lithium niobium bismuth oxide (Li2NbBiO6) (R-3), Ti_Bi, 1 out of 4 by DFT (PBE) -> total spin moment ms of the cell 0.998 μB, largest on-site spin moment 0.133 μB
vanadium tantalum oxide (VTaO4) (I-4m2), (100) surface plane, t_film = 3.9 Å by DFT (PBEsol) -> largest on-site spin moment 1.684 μB, density of electronic states g(E) within roughly 0.2 eV on either side of the Fermi level 0.455 states/eV per atom, spin polarization near the Fermi level 96.32 %
CdZnTe2 (R3m), (11-20) surface, 4.5 Å film by PET-MAD-S 1.6 (machine-learned potential) -> surface formation energy 0.2 J/m^2
SrRuO3 (Cmcm), neutral Ru vacancy, 30-atom cell, from the pure elements by DFT-LDA -> ΔEf 3.1 eV
rutile HfO2, O_i^0, in the oxygen-rich limit, using a cell of 24 atoms by DFT (PBEsol) -> ΔEf 1.3 eV
cadmium telluride (CdTe) (P3m1), Al_Cd, 1 out of 18 by DFT (PBEsol) -> calculated widest gap in the density of states around EF 0.685 eV, calculated HOMO-LUMO gap 0.000 eV; vs measured: undoped CdTe (F-43m): band gap = 1.56 eV (bulk)
ScZrGa2Ge2 (Amm2), (010) surface, 3.9 Å film by r2SCAN meta-GGA -> surface formation energy 1.2 J/m^2
HfN (P63/mmc), (10-10) surface, 5.4 Å film by DFT (PBEsol) -> surface formation energy 2.3 J/m^2
cadmium zinc telluride (CdZn2Te3) (P3m1), (11-20) surface plane, t_film = 6.5 Å by DFT-LDA -> mean NN distance 2.596 Å, slab thickness d between the centres of the outermost atoms 4.994 Å, separation of the closest pair of atoms 2.548 Å
Sn3Ge8C (Pm) by vdW-DF-C09 -> density of electronic states g(E) within roughly 0.4 eV on either side of the Fermi level 0.136 states/eV per atom
vanadium nickel silicide (VNiSi) (F-43m), (110) surface plane, t_film = 5.7 Å by DFT (PBEsol) -> largest on-site spin moment 0.461 μB
lithium fluoride (LiF), (110) surface plane, t_film = 4.3 Å by DFT (PBE) -> VBM depth below vacuum 6.9 eV; vs measured: LiF (Fm-3m): ionisation energy = 12.3 eV (approximate; called work function, vacuum level to valence band top)
magnesium zinc oxide (MgZnO2) (Cmmm) by DFT (PBEsol) -> unit cell dimension a 7.741 Å, lattice parameter b 7.802 Å, unit-cell parameter c 3.274 Å, crystallographic density Dx 4.088 g/cm³, mean NN distance 1.947 Å, separation of the closest pair of atoms 1.941 Å
W2MoSi4Ge2(001) slab (C2), t_film = 20.1 Å by PET-OMat-S (machine-learned potential) -> surface formation energy 1.2 J/m^2
HfZr2CN2(10-10) slab (P-3m1), t_film = 5.6 Å by DFT (PBEsol) -> surface formation energy 3.0 J/m^2
Ga2AlPAs2 (Imm2), (010) surface, 5.9 Å film by HSE06@PBE -> calculated band-gap energy 0.9 eV
nickel iridium germanide (NiIrGe) (P4/nmm) by r2SCAN+rVV10 (remark: doubtful: the average over energy may be far from the value at the Fermi level itself, and can even change the other way) -> density of electronic states g(E) within roughly 0.4 eV on either side of the Fermi level 0.789 states/eV per atom
cadmium chloride (CdCl2) (R-3m), two-dimensional crystal, N = 2 layers by PBE+D3(BJ) -> VBM depth below vacuum 8.0 eV
Si6C5Ge (Pmm2) by r2SCAN meta-GGA -> density of electronic states g(E) within roughly 0.4 eV on either side of the Fermi level 0.074 states/eV per atom
Pt-Hg-Sn compound PtHgSn (F-43m), (110) surface plane, t_film = 11.3 Å by PET-OMat-S (machine-learned potential) -> surface formation energy 0.6 J/m^2
Bi2Sb2Se3Te3 (Cm), sheet, 2 layers by HSE06@PBE -> calculated lowest direct band-gap energy E_dir 0.674 eV
calcium palladium germanide (Ca2Pd2Ge) (Fdd2) by DFT (PBEsol) -> volume per atom 21 Å3/atom
rubidium sulfide (Rb2S3) (Cmc2_1), (100) surface plane, t_film = 3.8 Å by PBE+D3(BJ) -> VBM depth below vacuum 4.0 eV
Mg2HfZrTi2O10 (Cm) by LDA+U -> harmonic mean of the directional hole effective masses 2.901 m_0
sphalerite (ZnS), (110) surface plane, t_film = 11.4 Å by DFT (PBEsol) -> electron affinity (EA) 3.7 eV; vs measured: electron affinity = 3.8 eV ((110) face, photoemission ionisation energy minus band gap)
aluminum gallium nitride (AlGaN2) (P3m1), (11-20) surface plane, t_film = 7.9 Å by HSE06@PBE -> calculated lowest direct band-gap energy E_dir 3.288 eV
TaSiC2(11-20) slab (R3m), t_film = 6.4 Å by DFT (PBE) -> VBM depth below vacuum 4.0 eV
strontium hafnium titanium oxide (Sr2HfTiO6) (I4/m) by r2SCAN meta-GGA (remark: doubtful) -> me* 0.82 m_0
orthorhombic PtSi(010) slab, t_film = 9.0 Å by DFT (PBEsol) -> density of electronic states g(E) within roughly 0.2 eV on either side of the Fermi level 0.362 states/eV per atom
Mg2AsI(11-20) slab (R3m), t_film = 8.8 Å by HSE06@PBE -> electron affinity (EA) 3.5 eV
titanium tantalum niobium carbide (TiTaNbC3) (I4mm), (110) surface plane, t_film = 4.4 Å by PET-MAD-S 1.6 (machine-learned potential) -> surface formation energy 1.9 J/m^2
SnPbSSe, S_Se^0 in a sheet, simulation box of 36 atoms by DFT (PBE) (remark: doubtful) -> VBM depth below vacuum 4.6 eV